We ran MN12-SX on CuScOTe (P4/nmm) and found that its theoretical smallest direct gap is 2.027 eV. In experiments on SnGa4S7 (Pc), the band gap is 3.1 eV. When SnGa4S7 (Pc, No. 7) is calculated with PBE0, the theoretical smallest direct gap is 4.207 eV.